At the HSE06 level, substitutional vanadium on the silicon site in 3C-silicon carbide (1 in 27) shows a substitution energy of 2.0 eV.
According to HISS, rhombohedral ZnAgCr₄Te₂Se₆ (space group R3m, No. 160) has a net magnetic moment μ of 0.8 μB/atom.
Experiment gives undoped LaBS3 (Pna21) a band gap of 2.9 eV (powder, diffuse reflectance). At the r2SCAN level, Zn substituting for B in LaBS3 (space group C2/m) (1 in 8) shows a theoretical largest energy gap near the Fermi level of 2.122 eV and a theoretical energy of the lowest unoccupied state relative to the highest occupied state of 0.000 eV.
According to LDA, the (001) surface of tetragonal Al₂Ni₂Co (space group I4/mmm, No. 139) (21.5 Å film) has a WF of 5.1 eV.
At the r2SCAN level, tetragonal CrCs₄S₄ (space group I4̄2m, No. 121) shows a net magnetic moment μ of 0.2 μB/atom.
According to TASK, the (001) surface of ullmannite-type IrSbSe (12.4 Å film) has an ionisation energy of 4.9 eV.
At the r2SCAN level, the (010) surface of orthorhombic InCu₂Pd₃ (space group Cmmm, No. 65) (18.5 Å film) shows an average nearest-neighbor distance ⟨dNN⟩ of 2.600 Å, a slab thickness between the outermost nuclei of 16.91 Å and a closest atom–atom distance of 2.547 Å.
According to PBEsol, the (11-20) surface of Y2Ga2Se (space group R-3m) (4.1 Å film) has a specific surface energy of 1.3 J m⁻².
According to PBEsol, Ir3Si2 (space group P-3m1) has a formation energy per atom of -0.6 eV atom⁻¹.
According to r²SCAN+D3(BJ), the (100) surface of tetragonal NbGeAs (space group P4/nmm, No. 129) (7.1 Å film) has an electronic DOS in a window of about ±0.2 eV centered on the Fermi energy of 0.580 states/eV per atom.
Experiment gives CuSrO2 (Cmcm) a = 3.58, b = 16.33, c = 3.92 Å (on the paper's own axes) and a density of 5.32 g/cm³ (single crystal, X-ray density). At the r2SCAN level, orthorhombic CuSrO₂ shows a lattice parameter a of 3.597 Å, a unit-cell edge length b of 16.12 Å, a c-axis length of 3.931 Å, a density of 5.336 g/cm³, an average nearest-neighbor distance ⟨dNN⟩ of 2.035 Å and a closest atom–atom distance of 1.884 Å.
At the SevenNet-0 (machine-learned potential) level, the (110) surface of tetragonal Al₄Rh₅Zr (space group P4/mmm, No. 123) (8.4 Å film) shows a specific surface energy of 1.6 J m⁻².